Zr3PbO8 [C222] by DFT-PBEsol -> Voigt–Reuss–Hill shear modulus 29.93 GPa, isotropic Young's modulus in the Voigt–Reuss–Hill (VRH) scheme 84.61 GPa, highest Γ-point phonon frequency of the simulation cell 744.9 cm^-1, excess enthalpy over a mechanical mixture of I41/amd PbO2 and I41/amd ZrO2 18.16 meV atom⁻¹, Poisson's ratio from the Hill-averaged bulk and shear moduli 0.414, speed of sound (longitudinal, polycrystalline) 5.954 km s⁻¹
K3Ga3SeS2Te3 [P1] by r2SCAN+D3(BJ) -> Voigt–Reuss–Hill shear modulus 16.99 GPa, isotropic Young's modulus in the Voigt–Reuss–Hill (VRH) scheme 43.85 GPa, Poisson's ratio from the Hill-averaged bulk and shear moduli 0.291
LaLuCu2O2Te2 [P4mm] by MACE-MPA-0 (machine-learned potential) -> Voigt–Reuss–Hill shear modulus 15.85 GPa, isotropic Young's modulus in the Voigt–Reuss–Hill (VRH) scheme 44.21 GPa, elastic stiffness coefficient c11 134.6 GPa, elastic stiffness coefficient c12 37.42 GPa, elastic stiffness coefficient c13 49.83 GPa, elastic stiffness coefficient c33 93.07 GPa
scandium copper hafnium sulfide ScCuHfS4 [Imma] by DFT-PBEsol -> Voigt–Reuss–Hill shear modulus 36.47 GPa, isotropic Young's modulus in the Voigt–Reuss–Hill (VRH) scheme 96.47 GPa, Poisson's ratio from the Hill-averaged bulk and shear moduli 0.323, speed of sound (longitudinal, polycrystalline) 5.234 km s⁻¹, polycrystalline transverse sound velocity 2.679 km s⁻¹, Debye temperature (elastic) 332.6 K
Ga3AlBSb5 [Imm2] by PET-OMAD-S (machine-learned potential) -> Voigt–Reuss–Hill shear modulus 31.41 GPa, isotropic Young's modulus in the Voigt–Reuss–Hill (VRH) scheme 79.51 GPa, Poisson's ratio from the Hill-averaged bulk and shear moduli 0.266, Vickers hardness (empirical model) 4.742 GPa, speed of sound (longitudinal, polycrystalline) 4.263 km s⁻¹, polycrystalline transverse sound velocity 2.408 km s⁻¹
Pd-In-Cu compound Pd5In2Cu [I4/mmm] by DFT-PBEsol -> Voigt–Reuss–Hill shear modulus 58.04 GPa, isotropic Young's modulus in the Voigt–Reuss–Hill (VRH) scheme 156.1 GPa, elastic stiffness coefficient c11 249.5 GPa, elastic stiffness coefficient c12 101.4 GPa, elastic stiffness coefficient c13 149.5 GPa, elastic stiffness coefficient c33 208.2 GPa
calcium tin oxide Ca6Sn2O [Fm-3m] by SG4 -> Voigt–Reuss–Hill shear modulus 37.33 GPa, isotropic Young's modulus in the Voigt–Reuss–Hill (VRH) scheme 86.74 GPa, elastic stiffness coefficient c11 83.28 GPa, elastic stiffness coefficient c12 22.47 GPa, elastic stiffness coefficient c44 42.82 GPa, Poisson's ratio from the Hill-averaged bulk and shear moduli 0.162
TiNbCN [P4mm] by MACE-MPA-0 (machine-learned potential) -> Voigt–Reuss–Hill shear modulus 152.7 GPa, isotropic Young's modulus in the Voigt–Reuss–Hill (VRH) scheme 389.1 GPa, elastic stiffness coefficient c11 513.4 GPa, elastic stiffness coefficient c12 260.6 GPa, elastic stiffness coefficient c13 142.4 GPa, elastic stiffness coefficient c33 483.3 GPa [experiment: TiNbCN (alloy, Fm-3m): Young's modulus = 460 GPa (sound velocity)]
Y-Ta-Al compound YTaAl4 [F-43m] by PET-MAD-S 1.6 (machine-learned potential) -> Voigt–Reuss–Hill shear modulus 77.72 GPa, isotropic Young's modulus in the Voigt–Reuss–Hill (VRH) scheme 188.1 GPa, elastic stiffness coefficient c11 217.8 GPa, elastic stiffness coefficient c12 53.25 GPa, elastic stiffness coefficient c44 74.84 GPa, Poisson's ratio from the Hill-averaged bulk and shear moduli 0.210
CaScSb [P4/nmm] by PET-OMAD-S (machine-learned potential) -> Voigt–Reuss–Hill shear modulus 31.60 GPa, isotropic Young's modulus in the Voigt–Reuss–Hill (VRH) scheme 77.91 GPa, elastic stiffness coefficient c11 82.88 GPa, elastic stiffness coefficient c12 29.03 GPa, elastic stiffness coefficient c13 28.76 GPa, elastic stiffness coefficient c33 99.80 GPa
Nb7Au [P4/mmm] by PET-OMAD-S (machine-learned potential) -> Voigt–Reuss–Hill shear modulus 41.15 GPa, isotropic Young's modulus in the Voigt–Reuss–Hill (VRH) scheme 113.7 GPa, elastic stiffness coefficient c11 224.1 GPa, elastic stiffness coefficient c12 122.4 GPa, elastic stiffness coefficient c13 130.9 GPa, elastic stiffness coefficient c33 220.0 GPa
Ti-Ru-Rh-Mg compound TiRuRhMg [F-43m] by PET-MAD-S 1.6 (machine-learned potential) -> Voigt–Reuss–Hill shear modulus 78.37 GPa, isotropic Young's modulus in the Voigt–Reuss–Hill (VRH) scheme 200.7 GPa, elastic stiffness coefficient c11 281.1 GPa, elastic stiffness coefficient c12 87.73 GPa, elastic stiffness coefficient c44 68.08 GPa, Poisson's ratio from the Hill-averaged bulk and shear moduli 0.280
magnesium cadmium zinc oxide Mg3CdZn2O6 [P3m1] by PET-MAD-S 1.6+D3(BJ) (machine-learned potential) -> Voigt–Reuss–Hill shear modulus 34.88 GPa, isotropic Young's modulus in the Voigt–Reuss–Hill (VRH) scheme 95.85 GPa, elastic stiffness coefficient c11 180.7 GPa, elastic stiffness coefficient c12 104.5 GPa, elastic stiffness coefficient c13 99.24 GPa, elastic stiffness coefficient c33 175.3 GPa
CaWSeO3 [P1] by DFT-PBEsol -> Voigt–Reuss–Hill shear modulus 20.95 GPa, isotropic Young's modulus in the Voigt–Reuss–Hill (VRH) scheme 56.30 GPa, highest Γ-point phonon frequency of the simulation cell 887.7 cm^-1, Poisson's ratio from the Hill-averaged bulk and shear moduli 0.343, speed of sound (longitudinal, polycrystalline) 3.907 km s⁻¹, polycrystalline transverse sound velocity 1.908 km s⁻¹
InAlPSb [P2221] by PET-OMAD-S (machine-learned potential) -> Voigt–Reuss–Hill shear modulus 26.40 GPa, isotropic Young's modulus in the Voigt–Reuss–Hill (VRH) scheme 68.66 GPa, Poisson's ratio from the Hill-averaged bulk and shear moduli 0.300, Vickers hardness (empirical model) 3.987 GPa, speed of sound (longitudinal, polycrystalline) 4.512 km s⁻¹, polycrystalline transverse sound velocity 2.410 km s⁻¹
Ta-Nb-Ti compound TaNbTi [Imma] by MACE-MPA-0 (machine-learned potential) -> Voigt–Reuss–Hill shear modulus 33.03 GPa, isotropic Young's modulus in the Voigt–Reuss–Hill (VRH) scheme 92.31 GPa, Poisson's ratio from the Hill-averaged bulk and shear moduli 0.397, speed of sound (longitudinal, polycrystalline) 4.421 km s⁻¹, polycrystalline transverse sound velocity 1.825 km s⁻¹, Debye temperature (elastic) 234.8 K [experiment: TaNbTi (alloy, Im-3m): Debye temperature = 222 K (calorimetric, T³ term of normal-state heat capacity)]
Fe-Al-Ni compound Fe3AlNi2 [P3m1] by PET-OMat-S (machine-learned potential) -> Voigt–Reuss–Hill shear modulus 95.37 GPa, isotropic Young's modulus in the Voigt–Reuss–Hill (VRH) scheme 222.8 GPa, elastic stiffness coefficient c11 251.9 GPa, elastic stiffness coefficient c12 69.59 GPa, elastic stiffness coefficient c13 20.71 GPa, elastic stiffness coefficient c33 282.4 GPa
NbCo2B4 [Immm] by PET-OMat-S (machine-learned potential) -> Voigt–Reuss–Hill shear modulus 172.9 GPa, isotropic Young's modulus in the Voigt–Reuss–Hill (VRH) scheme 431.4 GPa, Poisson's ratio from the Hill-averaged bulk and shear moduli 0.248, speed of sound (longitudinal, polycrystalline) 8.555 km s⁻¹, polycrystalline transverse sound velocity 4.954 km s⁻¹, Debye temperature (elastic) 800.5 K
Zr-Ta-Ga compound ZrTa3Ga2 [Fmm2] by PET-OMat-S (machine-learned potential) -> Voigt–Reuss–Hill shear modulus 85.35 GPa, isotropic Young's modulus in the Voigt–Reuss–Hill (VRH) scheme 216.6 GPa, Poisson's ratio from the Hill-averaged bulk and shear moduli 0.269, speed of sound (longitudinal, polycrystalline) 4.740 km s⁻¹, polycrystalline transverse sound velocity 2.666 km s⁻¹, Debye temperature (elastic) 338.1 K
MoSiB4 [P6/mmm] by MACE-MPA-0 (machine-learned potential) -> Voigt–Reuss–Hill shear modulus 51.13 GPa, isotropic Young's modulus in the Voigt–Reuss–Hill (VRH) scheme 140.5 GPa, elastic stiffness coefficient c11 408.1 GPa, elastic stiffness coefficient c12 90.53 GPa, elastic stiffness coefficient c13 69.89 GPa, elastic stiffness coefficient c33 395.9 GPa
rubidium lanthanum scandium sulfide Rb2LaScS4 [P-3m1] by DFT-PBEsol -> Voigt–Reuss–Hill shear modulus 24.67 GPa, isotropic Young's modulus in the Voigt–Reuss–Hill (VRH) scheme 62.44 GPa, elastic stiffness coefficient c11 77.40 GPa, elastic stiffness coefficient c12 30.24 GPa, elastic stiffness coefficient c13 26.23 GPa
Pd-Cu-Au-Zn compound Pd6Cu2AuZn3 [Cmmm] by MACE-MPA-0 (machine-learned potential) -> Voigt–Reuss–Hill shear modulus 41.95 GPa, isotropic Young's modulus in the Voigt–Reuss–Hill (VRH) scheme 114.5 GPa, highest Γ-point phonon frequency of the simulation cell 197.4 cm^-1, excess enthalpy over a mechanical mixture of P4/mmm Pd2AuZn and P4/mmm Pd2CuZn 16.29 meV atom⁻¹, Poisson's ratio from the Hill-averaged bulk and shear moduli 0.364, speed of sound (longitudinal, polycrystalline) 4.240 km s⁻¹
SrCaAuAg [Amm2] by PET-OMAD-S (machine-learned potential) -> Voigt–Reuss–Hill shear modulus 19.76 GPa, isotropic Young's modulus in the Voigt–Reuss–Hill (VRH) scheme 50.62 GPa, Poisson's ratio from the Hill-averaged bulk and shear moduli 0.281, speed of sound (longitudinal, polycrystalline) 3.128 km s⁻¹, polycrystalline transverse sound velocity 1.726 km s⁻¹, Debye temperature (elastic) 190.7 K
potassium yttrium iron oxide KY2FeO6 [R-3] by CHGNet 0.3.0+D3(BJ) (machine-learned potential) -> Voigt–Reuss–Hill shear modulus 27.20 GPa, isotropic Young's modulus in the Voigt–Reuss–Hill (VRH) scheme 72.23 GPa, elastic stiffness coefficient c11 153.1 GPa, elastic stiffness coefficient c12 72.44 GPa, elastic stiffness coefficient c13 27.73 GPa, elastic stiffness coefficient c33 98.88 GPa